DFT results

When ordered Ga₀.₇₅Al₀.₂₅N (No. 121) (under biaxial strain of +2.4% in the (001) plane) is calculated with PET-MAD-S 1.6 (machine-learned potential), the mean phonon thermal conductivity κ_ph at a temperature of 300 K is 98.27 W/(m·K), the lattice thermal conductivity κ_⊥ (normal to c) at room temperature is 101.7 W/(m·K), the κ_L along the c axis at room temperature is 91.46 W/(m·K) and the lattice thermal conductivity (κ_xx + κ_yy + κ_zz)/3 at room temperature with one isotope per element is 105.5 W/(m·K). When ordered Cd₀.₅Hg₀.₂₅Zn₀.₂₅S (No. 160) is calculated with DFT-r2SCAN (remark: doubtful), the mean phonon thermal conductivity κ_ph at a temperature of 300 K is 2.047 W/(m·K), the κ_L along the c axis at room temperature is 1.094 W/(m·K) and the lattice thermal conductivity (κ_xx + κ_yy + κ_zz)/3 at room temperature with one isotope per element is 2.086 W/(m·K). We ran PET-MAD-S 1.6 (machine-learned potential) on lanthanum sulfofluoride (No. 166) and found that its mean phonon thermal conductivity κ_ph at a temperature of 300 K is 3.326 W/(m·K), its lattice thermal conductivity κ_⊥ (normal to c) at room temperature is 3.485 W/(m·K), its κ_L along the c axis at room temperature is 3.008 W/(m·K) and its lattice thermal conductivity (κ_xx + κ_yy + κ_zz)/3 at room temperature with one isotope per element is 3.329 W/(m·K). We ran PET-MAD-S 1.6 (machine-learned potential) on ordered AlP₀.₅As₀.₅ (No. 156) (at 0.5 GPa) and found that its mean phonon thermal conductivity κ_ph at a temperature of 300 K is 65.06 W/(m·K), its lattice thermal conductivity κ_⊥ (normal to c) at room temperature is 72.05 W/(m·K), its κ_L along the c axis at room temperature is 51.07 W/(m·K) and its lattice thermal conductivity (κ_xx + κ_yy + κ_zz)/3 at room temperature with one isotope per element is 65.06 W/(m·K). When ordered InAs₀.₆₂₅Sb₀.₃₇₅ (No. 160) is calculated with PET-OMAD-S (machine-learned potential) (remark: metallic, and in good metals electrons carry most of the heat; the lattice part leaves out scattering by electrons, so may be too high), the mean phonon thermal conductivity κ_ph at a temperature of 300 K is 6.567 W/(m·K), the lattice thermal conductivity κ_⊥ (normal to c) at room temperature is 7.097 W/(m·K), the κ_L along the c axis at room temperature is 5.506 W/(m·K) and the lattice thermal conductivity (κ_xx + κ_yy + κ_zz)/3 at room temperature with one isotope per element is 6.581 W/(m·K). When TiSi₃O₈ (No. 47) is calculated with PET-OMat-S (machine-learned potential), the mean phonon thermal conductivity κ_ph at a temperature of 300 K is 22.41 W/(m·K) and the lattice thermal conductivity (κ_xx + κ_yy + κ_zz)/3 at room temperature with one isotope per element is 22.58 W/(m·K). When rhombohedral germanium(II) telluride (at 1 GPa) is calculated with DFT-r2SCAN (remark: doubtful), the mean phonon thermal conductivity κ_ph at a temperature of 300 K is 3.837 W/(m·K), the lattice thermal conductivity κ_⊥ (normal to c) at room temperature is 4.472 W/(m·K) and the lattice thermal conductivity (κ_xx + κ_yy + κ_zz)/3 at room temperature with one isotope per element is 3.952 W/(m·K). When GeTe (R3m) is measured, the thermal conductivity is 3 W/(m K) (1e+21 carriers per cm³, 300 K, lattice part, pristine, p-type). When GeTe (R3m) at ambient pressure is measured, the thermal conductivity is 3 W/(m K) (300 K, lattice part). When zinc-blende ZnTe is calculated with PET-OMat-S+D3(BJ) (machine-learned potential), the mean phonon thermal conductivity κ_ph at a temperature of 300 K is 18.45 W/(m·K) and the lattice thermal conductivity (κ_xx + κ_yy + κ_zz)/3 at room temperature with one isotope per element is 19.27 W/(m·K). As measured, ZnTe (F-43m) has a thermal conductivity of 0.18 W/(cm K) (300 K, lattice part). We ran PET-OMAD-S (machine-learned potential) on tungsten dinitride (No. 227) (under biaxial strain of +3.6% in the (001) plane) and found that its mean phonon thermal conductivity κ_ph at a temperature of 300 K is 6.688 W/(m·K), its lattice thermal conductivity κ_⊥ (normal to c) at room temperature is 7.175 W/(m·K), its κ_L along the c axis at room temperature is 5.715 W/(m·K) and its lattice thermal conductivity (κ_xx + κ_yy + κ_zz)/3 at room temperature with one isotope per element is 6.703 W/(m·K). When ordered Cd₀.₇₅Hg₀.₂₅Te (No. 160) is calculated with DFT-PBEsol (remark: doubtful), the mean phonon thermal conductivity κ_ph at a temperature of 300 K is 2.253 W/(m·K), the κ_L along the c axis at room temperature is 1.787 W/(m·K) and the lattice thermal conductivity (κ_xx + κ_yy + κ_zz)/3 at room temperature with one isotope per element is 2.277 W/(m·K). We ran PET-OMat-S+D3(BJ) (machine-learned potential) on ordered ZnSn₀.₅Ge₀.₅N₂ (No. 82) (-0.5% uniaxial strain parallel to [001]) and found that its mean phonon thermal conductivity κ_ph at a temperature of 300 K is 41.53 W/(m·K), its lattice thermal conductivity κ_⊥ (normal to c) at room temperature is 41.45 W/(m·K), its κ_L along the c axis at room temperature is 41.70 W/(m·K) and its lattice thermal conductivity (κ_xx + κ_yy + κ_zz)/3 at room temperature with one isotope per element is 45.17 W/(m·K). We ran PET-OMat-S (machine-learned potential) on the indium aluminum nitride InAl₂N₃ (No. 164) (+2% uniaxial strain parallel to [11̄00]) and found that its mean phonon thermal conductivity κ_ph at a temperature of 300 K is 7.846 W/(m·K), its lattice thermal conductivity κ_⊥ (normal to c) at room temperature is 8.379 W/(m·K), its κ_L along the c axis at room temperature is 6.781 W/(m·K) and its lattice thermal conductivity (κ_xx + κ_yy + κ_zz)/3 at room temperature with one isotope per element is 7.850 W/(m·K). When rock-salt gallium mononitride is calculated with PET-OMAD-S (machine-learned potential), the mean phonon thermal conductivity κ_ph at a temperature of 300 K is 10.54 W/(m·K) and the lattice thermal conductivity (κ_xx + κ_yy + κ_zz)/3 at room temperature with one isotope per element is 10.60 W/(m·K). In experiments on GaN (wurtzite, P63mc), the thermal conductivity is 2.3 W/(cm K), or 230 W/(m K) (298 K). When disodium disulfide (No. 12) is calculated with DFT-r2SCAN, the mean phonon thermal conductivity κ_ph at a temperature of 300 K is 3.026 W/(m·K) and the lattice thermal conductivity (κ_xx + κ_yy + κ_zz)/3 at room temperature with one isotope per element is 3.030 W/(m·K). When eitelite Na₂MgC₂O₆ is calculated with DFT-r2SCAN, the mean phonon thermal conductivity κ_ph at a temperature of 300 K is 3.435 W/(m·K), the lattice thermal conductivity κ_⊥ (normal to c) at room temperature is 3.721 W/(m·K), the κ_L along the c axis at room temperature is 2.862 W/(m·K) and the lattice thermal conductivity (κ_xx + κ_yy + κ_zz)/3 at room temperature with one isotope per element is 3.446 W/(m·K). When the magnesium cadmium mercury telluride Mg₃Cd₂HgTe₆ (No. 156) is calculated with DFT-PBEsol (remark: doubtful), the mean phonon thermal conductivity κ_ph at a temperature of 300 K is 2.332 W/(m·K), the κ_L along the c axis at room temperature is 1.381 W/(m·K) and the lattice thermal conductivity (κ_xx + κ_yy + κ_zz)/3 at room temperature with one isotope per element is 2.367 W/(m·K). When beta-carborundum is calculated with DFT-r2SCAN, the mean phonon thermal conductivity κ_ph at a temperature of 300 K is 486.7 W/(m·K) and the lattice thermal conductivity (κ_xx + κ_yy + κ_zz)/3 at room temperature with one isotope per element is 567.2 W/(m·K). Experiment gives SiC (F-43m) a thermal conductivity of 4.9 W/(cm K) (β). When the magnesium lutetium titanium oxide MgLu₂TiO₆ (No. 148) is calculated with DFT-PBEsol (remark: doubtful: two programs disagree under PBEsol), the mean phonon thermal conductivity κ_ph at a temperature of 300 K is 3.051 W/(m·K), the lattice thermal conductivity κ_⊥ (normal to c) at room temperature is 3.254 W/(m·K), the κ_L along the c axis at room temperature is 2.646 W/(m·K) and the lattice thermal conductivity (κ_xx + κ_yy + κ_zz)/3 at room temperature with one isotope per element is 3.061 W/(m·K). We ran PET-MAD-S 1.6+D3(BJ) (machine-learned potential) on ordered GaSb₀.₆₂₅As₀.₃₇₅ (No. 119) and found that its mean phonon thermal conductivity κ_ph at a temperature of 300 K is 21.65 W/(m·K), its lattice thermal conductivity κ_⊥ (normal to c) at room temperature is 21.43 W/(m·K), its κ_L along the c axis at room temperature is 22.10 W/(m·K) and its lattice thermal conductivity (κ_xx + κ_yy + κ_zz)/3 at room temperature with one isotope per element is 22.02 W/(m·K). We ran DFT-r2SCAN on Mg6Se5O (P31m) and found that its mean phonon thermal conductivity κ_ph at a temperature of 300 K is 7.820 W/(m·K), its lattice thermal conductivity κ_⊥ (normal to c) at room temperature is 7.497 W/(m·K), its κ_L along the c axis at room temperature is 8.466 W/(m·K) and its lattice thermal conductivity (κ_xx + κ_yy + κ_zz)/3 at room temperature with one isotope per element is 8.213 W/(m·K). We ran DFT-PBEsol on tetragonal LaVO4 (I41/amd) and found that its mean phonon thermal conductivity κ_ph at a temperature of 300 K is 7.693 W/(m·K), its lattice thermal conductivity κ_⊥ (normal to c) at room temperature is 6.806 W/(m·K), its κ_L along the c axis at room temperature is 9.467 W/(m·K) and its lattice thermal conductivity (κ_xx + κ_yy + κ_zz)/3 at room temperature with one isotope per element is 7.699 W/(m·K). We ran DFT-r2SCAN on ordered Mg₂Si₀.₅Ge₀.₅O₄ (No. 216) and found that its mean phonon thermal conductivity κ_ph at a temperature of 300 K is 25.11 W/(m·K) and its lattice thermal conductivity (κ_xx + κ_yy + κ_zz)/3 at room temperature with one isotope per element is 25.96 W/(m·K). When zinc orthosilicate phase II is calculated with PET-OMat-S (machine-learned potential), the mean phonon thermal conductivity κ_ph at a temperature of 300 K is 9.438 W/(m·K), the lattice thermal conductivity κ_⊥ (normal to c) at room temperature is 9.309 W/(m·K), the κ_L along the c axis at room temperature is 9.696 W/(m·K) and the lattice thermal conductivity (κ_xx + κ_yy + κ_zz)/3 at room temperature with one isotope per element is 9.672 W/(m·K). We ran DFT-r2SCAN on the sodium cadmium selenide Na₂CdSe₂ (No. 156) and found that its mean phonon thermal conductivity κ_ph at a temperature of 300 K is 1.365 W/(m·K), its lattice thermal conductivity κ_⊥ (normal to c) at room temperature is 1.565 W/(m·K), its κ_L along the c axis at room temperature is 0.965 W/(m·K) and its lattice thermal conductivity (κ_xx + κ_yy + κ_zz)/3 at room temperature with one isotope per element is 1.373 W/(m·K). We ran PET-OMat-S+D3(BJ) (machine-learned potential) on the indium aluminum arsenide InAl₂As₃ (No. 44) (at 4 GPa) and found that its mean phonon thermal conductivity κ_ph at a temperature of 300 K is 16.78 W/(m·K) and its lattice thermal conductivity (κ_xx + κ_yy + κ_zz)/3 at room temperature with one isotope per element is 16.79 W/(m·K). When zinc-blende boron monoarsenide (-2% uniaxial strain parallel to [001]) is calculated with PET-OMAD-S+D3(BJ) (machine-learned potential), the mean phonon thermal conductivity κ_ph at a temperature of 300 K is 638.4 W/(m·K), the lattice thermal conductivity κ_⊥ (normal to c) at room temperature is 656.8 W/(m·K), the κ_L along the c axis at room temperature is 601.6 W/(m·K) and the lattice thermal conductivity (κ_xx + κ_yy + κ_zz)/3 at room temperature with one isotope per element is 681.9 W/(m·K). Measurements on BAs (zincblende, F-43m) find a thermal conductivity of 1000 W/(m K) (single crystal, grown by CVT with NH4I). Measurements on unstrained BAs (F-43m) find a thermal conductivity of 1000 W/(m K) and a thermal conductivity of 1160 W/(m K) (295 K, time-domain thermoreflectance). When SiSn (P63mc) (at 2 GPa) is calculated with PET-MAD-S 1.6+D3(BJ) (machine-learned potential), the mean phonon thermal conductivity κ_ph at a temperature of 300 K is 49.86 W/(m·K), the lattice thermal conductivity κ_⊥ (normal to c) at room temperature is 48.79 W/(m·K), the κ_L along the c axis at room temperature is 52.01 W/(m·K) and the lattice thermal conductivity (κ_xx + κ_yy + κ_zz)/3 at room temperature with one isotope per element is 57.72 W/(m·K). We ran DFT-PBEsol on KCuS (P-6m2) (remark: doubtful: two programs disagree under PBEsol) and found that its mean phonon thermal conductivity κ_ph at a temperature of 300 K is 4.487 W/(m·K) and its lattice thermal conductivity (κ_xx + κ_yy + κ_zz)/3 at room temperature with one isotope per element is 4.590 W/(m·K). When Zn3S2Se (P3m1) is calculated with PET-OMAD-S+D3(BJ) (machine-learned potential), the mean phonon thermal conductivity κ_ph at a temperature of 300 K is 18.50 W/(m·K), the lattice thermal conductivity κ_⊥ (normal to c) at room temperature is 19.40 W/(m·K), the κ_L along the c axis at room temperature is 16.68 W/(m·K) and the lattice thermal conductivity (κ_xx + κ_yy + κ_zz)/3 at room temperature with one isotope per element is 19.54 W/(m·K). When AlB₄N₅ (No. 82) (at 4 GPa) is calculated with PET-OMAD-S (machine-learned potential), the mean phonon thermal conductivity κ_ph at a temperature of 300 K is 172.3 W/(m·K), the lattice thermal conductivity κ_⊥ (normal to c) at room temperature is 173.9 W/(m·K), the κ_L along the c axis at room temperature is 169.3 W/(m·K) and the lattice thermal conductivity (κ_xx + κ_yy + κ_zz)/3 at room temperature with one isotope per element is 184.5 W/(m·K). We ran rev-vdW-DF2 on Te₂Se (No. 160) (remark: doubtful: two programs disagree under rev-vdW-DF2) and found that its mean phonon thermal conductivity κ_ph at a temperature of 300 K is 2.980 W/(m·K), its lattice thermal conductivity κ_⊥ (normal to c) at room temperature is 3.943 W/(m·K), its κ_L along the c axis at room temperature is 1.054 W/(m·K) and its lattice thermal conductivity (κ_xx + κ_yy + κ_zz)/3 at room temperature with one isotope per element is 3.010 W/(m·K). We ran DFT-r2SCAN on the niobium vanadium iron antimonide Nb₃VFe₄Sb₄ (No. 215) and found that its mean phonon thermal conductivity κ_ph at a temperature of 300 K is 19.41 W/(m·K) and its lattice thermal conductivity (κ_xx + κ_yy + κ_zz)/3 at room temperature with one isotope per element is 19.55 W/(m·K).